With PBEsol, we obtain for wurtzite CuCl a calculated minimum direct band gap of 0.593 eV. Experiment gives CuCl (F-43m) a band gap of 3.35 eV.
With PBEsol, we obtain for LiZnP in F-43m (-0.5% uniaxial strain along [001]) a mass density of 3.746 g/cc, an average nearest-neighbor distance of 2.459 angstrom, a min. Zn–1NN distance of 2.459 angstrom, a longest Zn–X distance (X = first-shell neighbor) of 2.459 angstrom and a mean lateral strain ε_lat of 0.111 %.
With WC, we obtain for InLiO2 in I4_1/amd, No. 141 a V/N of 11 Å3/atom.
Calculations on CsCl-type OsTi with LDA (remark: doubtful) yield a mean Fermi velocity ⟨v_F⟩ of 7.279 10⁵ m/s.
With PBEsol, we obtain for ZnO in F-43m, No. 216 (-1.2% uniaxial strain along [110]) a directionally averaged hole effective mass (harmonic mean) of 0.342 mₑ, a Voigt–Reuss–Hill shear modulus of 38.40 GPa, a modulus of elasticity (Hill average) of 106.1 GPa, an E_strained − E_unstrained of 0.749 meV atom⁻¹ and a tension-positive uniaxial stress of -1.273 GPa. In the lab, unstrained ZnO (hexagonal, P63mc) shows a Young's modulus of 122 GPa (polycrystal, 293 K). In the lab, unstrained ZnO (wurtzite, P63mc) shows a hole mass of 0.59 m_e (single value). In the lab, unstrained ZnO (zincite, P63mc) shows a shear modulus of 46.3 GPa (298 K, isotropic average, constant electric field).
With PBEsol, we obtain for 2H-SiC in P63mc (+2% biaxial strain in the (0001) plane) a unit-cell parameter a of 3.137 angstrom, a unit-cell edge length c of 5.027 angstrom, a mass density of 3.108 g/cc, an average nearest-neighbor distance of 1.902 angstrom, a min. Si–1NN distance of 1.902 angstrom and a longest Si–X distance (X = first-shell neighbor) of 1.912 angstrom. Experiment gives unstrained SiC (2H wurtzite, P63mc) a density of 3.2 g/cm³ (single crystal, X-ray density, X-ray diffraction). Experiment gives unstrained SiC (2H, P63mc) a = 3.081, c = 5.037 Å (300 K).
Calculations on V3Co in Pm-3n with BLYP yield a density of states N(E) averaged over approximately E_F ± 0.2 eV of 0.899 states/eV per atom.
Calculations on Heusler LiAg2Sn in Fm-3m with LDA yield a V/N of 17 Å3/atom. In the lab, it shows a volume of 17.90 Å³/atom (293 K, diffraction).
Calculations on beta-Sn (at 8 GPa) with GFN1-xTB (tight binding) yield a V/N of 21 Å3/atom. In experiments on Sn (I41/amd) at ambient pressure, the volume is 27.05 Å³/atom (diffraction).
With PET-OMat-S (machine-learned potential), we obtain for Al5RhW2 in P4/mmm, No. 123 a Voigt–Reuss–Hill shear modulus of 67.99 GPa, a modulus of elasticity (Hill average) of 178.4 GPa, an elastic stiffness coefficient c11 of 226.8 GPa, an elastic stiffness coefficient c12 of 157.1 GPa, an elastic stiffness coefficient c13 of 98.06 GPa and an elastic stiffness coefficient c33 of 265.9 GPa.
Calculations on Au2S in Pn-3m, No. 224 (+1% biaxial strain in the (001) plane) with MACE-MPA-0 (machine-learned potential) yield an E_strained − E_unstrained of -0.014 meV atom⁻¹ and an average of the two in-plane principal stresses (tension taken as positive) of 0.008 GPa.
With PBEsol, we obtain for fluorite-type Ga2Au a resistivity ρ at 300 K of 10 μΩ-cm. In experiments on it, the resistivity is 13 μΩ cm (295 K, quoted from Jan et al.).